Q: What does rigid-ion Morse (force field) give for orthorhombic MgCoGeO4 (space group #74)?
A: The K_0 is 159 GPa.

Q: What does PET-OMAD-S (machine-learned potential) give for hexagonal TiS (space group #187) (+2% uniaxial strain along [0001]) (remark: without LO-TO splitting)?
A: The highest-frequency Γ mode without LO–TO splitting is 383 cm⁻¹.

Task: estimate the MACE-MPA-0 (machine-learned potential) result for monoclinic AgMgAsS3 (space group #9).
Answer: Hill shear modulus 13.73 GPa, VRH Young's modulus 36.40 GPa, ν_VRH 0.326, aggregate compressional wave velocity V_P 3.820 km s⁻¹, polycrystalline transverse sound velocity 1.942 km s⁻¹ and elastic Debye temperature θ_D 227.7 K

Q: What does BLYP give for hcp Sn (at 3 GPa)?
A: The cell volume per atom is 29 Å3/atom.
Measurements on Sn (I41/amd) at ambient pressure find a volume of 27.06 Å³/atom (298 K, diffraction).